Simulation summary

At the SCAN+rVV10 level, H<sub>4</sub>PbNCl<sub>3</sub> (R3, No. 146) shows a volume of 19.0 Å³ per atom.
According to PET-OMat-S (machine-learned potential), Cu2GeSe3 (Cmc21) (remark: without LO-TO splitting) has a highest zone-center phonon of 256 cm⁻¹.
According to GGA-PBEsol, BaO$_{8}$Pd$_{4}$ (R$\bar{3}$m, no. 166) has a volume of 15.7 Å³ per atom.
According to MACE-MPA-0 (machine-learned potential), BCo$_{6}$Hf$_{2}$ (Fm$\bar{3}$m, no. 225) ((001) plane strained biaxially by -1.5%) has an energy relative to the unstrained cell of 4.750 meV/atom and a mean in-plane stress, positive in tension of -4.317 GPa.
At the r2SCAN meta-GGA level, TaHf5O12 (C2/m) shows a density of states within about 0.4 eV of the Fermi level of 0.295 states/eV per atom.
At the MACE-MPA-0 (machine-learned potential) level, C$_{3}$Ga$_{2}$Mn$_{5}$ (R$\bar{3}$m, no. 166) shows a formation energy of -0.14 eV per atom.
According to r2SCAN meta-GGA, Ga$_{2}$Hg$_{2}$Sr (P4/nmm, no. 129) ((110) plane strained biaxially by -1%) has a strain normal to the (110) plane of 0.885 %.
According to PBEsol+DMFT, CoMn$_{2}$NiPt$_{2}$ (P4mm, no. 99) (remark: not the ground state) has a largest lasting moment of a d shell in the paramagnet of 3.927 μB and a largest instantaneous moment of a d shell of 4.032 μB.
At the HSE06 hybrid DFT level, Cu$_{3}$S$_{5}$Sc$_{3}$Se (P31m, no. 157) shows a calculated smallest direct gap of 2.609 eV and a hole mass (harmonic mean over directions) of 0.780 m_e.
According to r2SCAN+D3(BJ), InKP$_{2}$S$_{7}$ (C2, no. 5) has a calculated smallest direct gap of 2.527 eV.
At the mTASK level, layered hexagonal MgMoN$_{2}$ ([11$\bar{2}$0], [0001] shear strain component = +3%) shows an onset of strong absorption (10 per μm) of 2.399 eV, a reflectance at 589 nm of 34.32 %, a refractive index at 589 nm of 3.827, an extinction coefficient at 589 nm of 0.092, a refractive index at 193 nm of 2.963 and an extinction coefficient at 193 nm of 1.750.
According to rMS-RPBEl, S$_{3}$Sb$_{3}$ScTe$_{3}$ (Pm, no. 6) (remark: doubtful) has an electron effective mass of 0.47 electron masses.
At the SevenNet-l3i5 (machine-learned potential) level, CoCuIrNi (P3m1, no. 156) shows a lowest optical phonon at the zone centre (negative if imaginary) of 60.76 cm⁻¹.
According to PET-OMat-S (machine-learned potential), Au$_{2}$CuSn (Fm$\bar{3}$m, no. 225) (at a pressure of 4 GPa) (remark: without LO-TO splitting) has a highest zone-center phonon of 127 cm⁻¹.
According to BEEF-vdW, CdF$_{2}$H$_{4}$O$_{2}$ (C2/m, no. 12) has a volume of 11.0 Å³ per atom.
According to r2SCAN+SOC, Al$_{3}$As$_{2}$B$_{3}$Sb$_{4}$ (P3m1, no. 156) has a volume of 21.8 Å³ per atom.
At the HSE06 hybrid DFT level, Hf$_{4}$MnPd$_{3}$ (P4/mmm, no. 123) shows a volume of 17.6 Å³ per atom.
At the r2SCAN meta-GGA level, ScFeGe (I4/mmm) (spins alternating (100) planes) shows a magnetic moment of 0.00 μB per atom.
According to DFT-LDA, CuZr$_{3}$ (Pm$\bar{3}$m, no. 221) has a density of states within about 0.2 eV of the Fermi level of 1.270 states/eV per atom and a mean Fermi velocity of 2.870 10⁵ m/s.
At the r2SCAN meta-GGA level, MoPt$_{2}$SSe$_{4}$Te (Cm, no. 8) shows a density of states within about 0.2 eV of the Fermi level of 0.319 states/eV per atom.
According to r2SCAN meta-GGA, Co$_{6}$TaTi$_{5}$ (Cmmm, no. 65) has a density of 7.919 g/cm³, a mean distance to the nearest neighbour of 2.588 Å, a lattice constant a of 4.243 Å, a lattice constant b of 12.73 Å, a lattice constant c of 6.008 Å and a mean distance from the Ta site to its 14 nearest neighbours of 2.781 Å.
At the PET-OMAD-S (machine-learned potential) level, CuTa2Sb3 (P-4m2) shows a volume of 19.2 Å³ per atom.
At the BEEF-vdW level, LiNiSc$_{2}$ (P4/mmm, no. 123) (constrained to the MgSc$_{2}$Ni lattice) shows a density of states within about 0.2 eV of the Fermi level of 0.918 states/eV per atom and a mean Fermi velocity of 2.811 10⁵ m/s.
According to AM05, gamma′-Ni3Al (Pm-3m) (+1% biaxial strain in the (001) plane) has a density of states within about 0.2 eV of the Fermi level of 0.948 states/eV per atom, a mean Fermi velocity of 2.314 10⁵ m/s, a spin polarisation near the Fermi level of -37.08 % and a largest spin moment on one atom of 0.243 μB. Experimentally, unstrained Ni3Al (cubic Cu3Au type (L1_2), Pm-3m) has an ordered moment of 0.075 μB (for Ni, magnetisation).